First-principles data

Crystal; Space group; Case; Method; Remark; Average volume per atom [Å^3/atom]; experiment
triclinic ordered MoOI0.5Cl3.5; #1; -; r2SCAN+rVV10; -; 24.2; -
monoclinic Ga3B5N6Sb2; #6; at p = 7.5 GPa; r2SCAN; -; 11.7; -
orthorhombic In2B2PAsSb2; #38; -; MACE-MPA-0 (machine-learned potential); -; 22.1; -
MoWCo3; Cc; -; PET-OMat-S (machine-learned potential); -; 12.6; -
tetragonal BaYFe2O5; #123; -; r2SCAN; not the ground state; 12.7; volume = 12.94 Å³/atom (diffraction)
cubic CmPd3; #221; -; HSE12s; -; 17.8; -
monoclinic AgAuI4; #12; -; rev-vdW-DF2; -; 37.7; -
TaNbCr2Co2; Imm2; -; PBEsol; -; 12.8; -
BaSrMg2Si2; P4mm; -2.4% uniaxial strain along [100]; BEEF-vdW; -; 26.9; -
trigonal MgCd2SSe2; #156; -; r2SCAN0; -; 21.0; -
monoclinic Ge6Se5Te; #12; -1.5% strain applied along the [100] axis; r2SCAN; -; 23.3; -
1T-NbTe2; P-3m1; -2.4% uniaxial strain along [11-20]; optB88-vdW; -; 28.3; unstrained NbTe2 (C2/m): volume = 26.20 Å³/atom (diffraction)
Co6PtPd; Cm; -; r2SCAN; -; 12.1; -
SrCr2O5; P21/m; -; PBEsol; -; 12.6; -
tetragonal IrTi4Al5; #123; -; HSE06; -; 15.6; -
tetragonal Tl2SCl4Br2; #139; -; LDA; -; 24.1; -
tetragonal UCo2Ge2; #139; -; PET-OMat-S (machine-learned potential); -; 15.7; volume = 15.81 Å³/atom (diffraction)
cubic LiZrPdTl; #215; -; MACE-MPA-0 (machine-learned potential); -; 18.0; -
LiLa2RuO6; P21/c; +2% uniaxial strain along [100]; PBEsol; -; 12.1; unstrained LiLa2RuO6 (P21/c): volume = 12.20 Å³/atom (diffraction)
orthorhombic KAg2AsO4; #23; -; PBEsol; -; 15.2; KAg2AsO4 (I-42m): volume = 15.42 Å³/atom (293 K, diffraction)
HfW3C2N2; R-3m; -; r2SCAN; -; 10.7; -
rhombohedral Pb4SnSe5; #166; -; MACE-MPA-0 (machine-learned potential); -; 29.7; -
tetragonal HfCo4Ge6; #121; -; PBEsol; -; 14.5; -
PbMg5Se6; C2/m; -; r2SCAN; -; 22.1; -